Crystal	Space group	Case	experiment	Theory	Atomic volume [A^3/atom]
HgSi₃Te₆	P-1, #2	no spin	-	GGA-PBE	60.5
Fe₃NiBeSi₃	R3, #146	no spin	-	r2SCAN meta-GGA	10.4
V₂Pt	Fm-3m, #225	-	-	GGA-PBE	17.6
K₃LuBr₆	P2₁/c, #14	-	-	r2SCAN+rVV10	33.9
Rb2CrCl4	P42/mnm	-	Rb2CrCl4 (I4/mmm): volume = 29.78 Å³/atom (diffraction)	r2SCAN+rVV10	32.1
Cs2ZnRu(CN)6	Fm-3m	-	-	r2SCAN+rVV10	18.4
Ag₅Pb₂O₆	P-31m, #162	-	volume = 15.13 Å³/atom (diffraction)	r2SCAN meta-GGA	15.0
NaCuV₂O₆	R3, #146	-	-	r2SCAN meta-GGA	10.4
Mg5Ir2O5(BO3)2	C2/m	-	-	r2SCAN meta-GGA	9.8
Cs₂BeSiO₄	Cm, #8	-	-	r2SCAN+rVV10	17.8
Ta₆Co₇ mu phase	-	-	-	r2SCAN meta-GGA	13.5
Mg₃V₂B₁₀	Cmmm, #65	-	-	GGA-PBE	8.7
FeCrO₂(OH)₂	Fdd2, #43	-	-	r2SCAN meta-GGA	8.0
Cs₂PdI₂Br₄	I4/mmm, #139	-	volume = 36.38 Å³/atom (diffraction)	HSEsol	35.4
CrWO₄	C2/m, #12	-	-	r2SCAN meta-GGA	10.4
NaCrF4	P21/c	-	volume = 12.66 Å³/atom (diffraction)	r2SCAN+U	12.4
BaHgO₂	R-3m, #166	-	BaHgO2 (P6322): volume = 20.59 Å³/atom (diffraction)	r2SCAN+rVV10	23.4
Ni₂MnO₄	Imma, #74	-	-	r2SCAN meta-GGA	9.8
OsSbS	P2₁/c, #14	-	-	GGA-PBE	19.0
TlScAlF₇	P-1, #2	-	-	r2SCAN+rVV10	14.0
SiPH₆I	Cm, #8	-	-	r2SCAN+D4	16.6
ZrBeP	P6₃/mmc, #194	no spin	-	r2SCAN meta-GGA	13.7
ScAuGe	P6₃mc, #186	-	volume = 18.34 Å³/atom (diffraction)	r2SCAN meta-GGA	18.6
AcN	Fm-3m, #225	-	-	optB88-vdW	21.1
Lu₁₂Ni₄PdSn	Immm, #71	-	-	r2SCAN meta-GGA	22.7
SiCl2	C2/m	-	SiCl2 (C2/c): volume = 30.35 Å³/atom (293 K, diffraction)	r2SCAN+D4	30.5
CsAgCl₃	I4/mmm, #139	-	volume = 28.23 Å³/atom (diffraction)	HSE06+D3	27.7
NaCuZr₂F₁₁	P-1, #2	-	-	r2SCAN meta-GGA	14.0
ordered CsGa₀.₅Al₀.₅H₃	C2/m, #12	-	-	r2SCAN meta-GGA	20.4
ThOTe	P4/nmm, #129	-	volume = 21.47 Å³/atom (diffraction)	GGA-PBE	22.0
Ru₂MnIn	Fm-3m, #225	-	-	r2SCAN meta-GGA	14.9
Ruddlesden–Popper K₂La₂Ti₃O₁₀	-	-	-	r2SCAN+rVV10	13.0